Simulation summary

With PBEsol, we obtain for the V(P)[0] defect (3-fold site) in CaP4 (space group P2_1/c, monoclinic) (in the calcium-rich limit, using a cell of 30 atoms) an energy of formation of 1.02 eV.
Calculations on the Ta3W2Mo3(1 0 0) surface (space group Immm, orthorhombic) (6.4 Å thin film) with PBEsol yield a theoretical VBM–CBM gap of 0.00 eV.
Calculations on the Hg(Se)[0] defect in HgZn2SSe2 (space group I-4m2, tetragonal) (30-atom simulation cell) with r²SCAN yield a mean outward displacement of first-shell atoms from the defect site of 0.054 Å and a maximum displacement of a host atom from its unrelaxed position of 0.655 Å.
With vdW-DF-C09, we obtain for the Ta(Nb) defect (4-fold site) in Nb3S (space group C2, monoclinic) (1 of 24 replaced) a near-Fermi-level density of states (DOS, window half-width ≈ 0.4 eV) of 0.645 states/eV per atom.
With PBEsol, we obtain for Cu substituting for Ir in IrPt (space group P4/nmm) (1 in 16) an energy of substitution of 0.11 eV.
Calculations on the Br(S) defect (site 1 of 2) in Pb2SSe (space group Pmmm, orthorhombic) (1 of 6 replaced) with HSE06 (remark: doubtful: the cells may differ in a second way, such as a distortion that only some of them made, so their differences needn't come from the stated change) yield a theoretical largest energy gap near the Fermi level of 0.594 eV. Measurements on undoped PbS0.5Se0.5 (alloy, Fm-3m) find a band gap of 0.33 eV (300 K).
Calculations on the Y(Sc) defect (site 1 of 4) in Sc9ZrIn2 (space group P4/mmm, tetragonal) (1 of 18 replaced) with HISS yield a near-Fermi-level density of states (DOS, window half-width ≈ 0.4 eV) of 0.940 states/eV per atom.
Calculations on the Ta11Ru(0 0 1) surface (space group Immm, orthorhombic) (6.9 Å thin film) with PBEsol yield a workfunction of 4.85 eV.
Calculations on a neutral Se-on-Te antisite in a sheet of Mo2Se3Te (36-atom cell) with vdW-DF2 (remark: doubtful) yield a CBM depth below vacuum of 4.38 eV.
Calculations on the FePt4Pd(1 1 0) surface (space group P4/mmm, tetragonal) (7.7 Å thin film) with LDA yield a near-Fermi-level density of states (DOS, window half-width ≈ 0.2 eV) of 1.412 states/eV per atom, a spin polarization around the Fermi energy of 0.76 % and a max. atomic spin moment m_s of 3.020 μB.
Calculations on the V(C)[0] defect in Ti2RhC (space group R-3m, rhombohedral) (28-atom supercell, elemental reference states) with r²SCAN+SOC (remark: doubtful: it includes the strain energy of another functional's geometry) yield an energy of formation of 2.52 eV.
With PBEsol, we obtain for the SrRuRhSi2(1 0 0) surface (space group I-4m2, tetragonal) (6.2 Å thin film) a surface energy of 1.87 J m-2.
With LDA, we obtain for the Ga(Al)[0] defect (site 4 of 4) in Ga4Al4AsSb7 (space group P1, triclinic) (32-atom supercell, elemental reference states) (remark: doubtful: it includes the strain energy of another functional's geometry) an energy of formation of 0.12 eV.
With HSE06+D3, we obtain for a two-dimensional (2D) nanosheet of ZrPt2S2Se4 (space group Cm, monoclinic) (4 monolayers) (remark: doubtful) a CBM depth below vacuum of 4.79 eV.
With r²SCAN, we obtain for SnPbSi4Ge6 (space group C2, monoclinic) a mean separation ⟨d⟩ between tin and its 4 closest neighbors of 2.620 Å and a mean separation ⟨d⟩ between lead and its 4 closest neighbors of 2.667 Å.
Calculations on the V(As)[0] defect (site 2 of 2) in Sc4As3Se (space group Cmmm, orthorhombic) (32-atom simulation cell) with r²SCAN+D3(BJ)-ATM yield a near-Fermi-level density of states (DOS, window half-width ≈ 0.4 eV) of 0.324 states/eV per atom.